wurtzite boron phosphide, +1.5% biaxial strain in the (11-20) plane
functional: hybrid DFT (HSE06)
remark: without LO-TO splitting
highest Γ-point phonon frequency: 828 cm-1
experiment: unstrained BP (zinc blende, F-43m): highest zone-centre phonon 794 cm⁻¹ (300 K, Raman scattering)